GFN1-xTB (tight binding) run on ruthenium dioxide (space group #12), +1% biaxial strain in the (001) plane finished: average volume per atom = 11.3 Å³ per atom; vs measured: unstrained RuO2 (P42/mnm): volume 10.46 Å³/atom (diffraction)
SevenNet-l3i5 (machine-learned potential) run on Dy2CuGa (space group #123) (remark: not the ground state) finished: average volume per atom = 21.8 Å³ per atom
SevenNet-0 (machine-learned potential) run on Ba2La2O5 (space group #123) finished: average volume per atom = 20.9 Å³ per atom
rVV10 run on NbTe2 (space group P-6m2) finished: average volume per atom = 27.8 Å³ per atom; vs measured: NbTe2 (C2/m): volume 26.20 Å³/atom (diffraction)
PET-MAD-S 1.6 (machine-learned potential) run on Ga7AlAs2Sb6 (space group R3m) finished: average volume per atom = 27.4 Å³ per atom
rVV10 run on C3H9ClGe (space group #11) finished: average volume per atom = 10.9 Å³ per atom
SevenNet-l3i5 (machine-learned potential) run on Sc8AsP5S2 (space group #71) finished: average volume per atom = 18.8 Å³ per atom
LDA run on ScSF (space group #194) finished: average volume per atom = 13.7 Å³ per atom